Calculated properties

Calculations on yttrium palladium indium silicide (Y$_2$PdInSi$_4$) (space group P4/mmm, tetragonal) with LAK (remark: doubtful: it includes the strain energy of another functional's geometry) yield a ΔE$_f$ of -0.17 eV per atom. With DFT (PBE), we obtain for titanium tantalum silicide (TiTaSi$_4$) (space group F222, orthorhombic) (biaxial ε$_∥$ = -3%, (001) plane) an a-axis length of 4.674 Å, a unit-cell edge length b of 8.085 Å, a c-axis lattice parameter of 8.754 Å, a mass density of 6.850 g/cm3, a mean NN distance of 2.548 Å and a shortest bond length from Ta to its first coordination sphere of 2.596 Å. Calculations on thortveitite-type Mn$_2$V$_2$O$_7$ (uniaxial strain ε = -1.5% along [100]) with SevenNet-0 (machine-learned potential) yield an average volume per atom of 13.4 Å3/atom. As measured, unstrained Mn2V2O7 (C2/m) has a volume of 12.85 Å³/atom (diffraction). With DFT-LDA, we obtain for 2H beta-GaSe a calculated direct gap E$_g$,dir of 0.623 eV. Experiment gives it a smallest direct gap of 1.97 eV (powder, diffuse reflectance). With r2SCAN meta-GGA, we obtain for Fe (space group I4/mmm) (+1.6% biaxial strain in the (001) plane) an average volume per atom of 11.6 Å3/atom. Experiment gives unstrained Fe (Im-3m) a volume of 11.78 Å³/atom (diffraction). Calculations on ordered Mg$_{0.5}$Zn$_{0.5}$Te (space group R3m, rhombohedral) with DFT (PBEsol) (remark: doubtful) yield a static dielectric constant κ of 9.8. With DFT (PBE), we obtain for ferruccite (NaBF$_4$) a calculated direct gap E$_g$,dir of 8.056 eV. Calculations on ordered AlP$_{0.5}$Sb$_{0.5}$ (space group R3m, rhombohedral) with DFT (PBE) yield a calculated direct gap E$_g$,dir of 0.423 eV. Calculations on potassium tantalum niobium oxide (K$_2$TaNbO$_6$) (space group P4mm, tetragonal) (uniaxial strain ε = -0.75% along [100]) with HSE06@PBE yield a calculated direct gap E$_g$,dir of 4.308 eV. With DFT-LDA, we obtain for In$_2$NAs (space group R3m, rhombohedral) (remark: doubtful) a ⟨v$_F$⟩ of 3.600 10⁵ m/s. Calculations on ordered Ga$_{0.5}$Al$_{0.5}$Sb (space group R3m, rhombohedral) ([1$\bar{1}$00], [11$\bar{2}$0] shear strain component = +2.25%) with CHGNet 0.3.0+D3(BJ) (machine-learned potential) yield a strain-induced change in total energy of 0.254 meV atom⁻¹ and a shear stress of 0.112 GPa. Calculations on intermetallic Eu$_2$HgIn (space group Fm$\bar{3}$m, cubic) with DFT (PBE) yield a magnetization M of 3.48 μ_B/atom. With LDA (VWN), we obtain for HgSiBi$_2$ (space group P3m1, trigonal) a density of states N(E) averaged over approximately E$_F$ ± 0.2 eV of 0.518 states/eV per atom and a ⟨v$_F$⟩ of 4.598 10⁵ m/s. Calculations on Ga$_3$Al$_2$PAs$_4$ (space group R3m, rhombohedral) with DFT (PBE) yield a calculated direct gap E$_g$,dir of 0.847 eV. Calculations on PbCl2-type SnCl$_2$ (+4.5% equibiaxial strain in (100), other strain components zero) with rev-vdW-DF2 (remark: doubtful) yield an electron effective mass m* of 0.89 mₑ. Calculations on indium gallium aluminum phosphide (InGaAlP$_3$) (space group P3m1, trigonal) (uniaxial strain ε = -2.25% along [1$\bar{1}$00]) with RPBE (remark: without LO-TO splitting) yield a highest phonon wavenumber at q = 0 (without LO–TO splitting) of 424 cm^-1.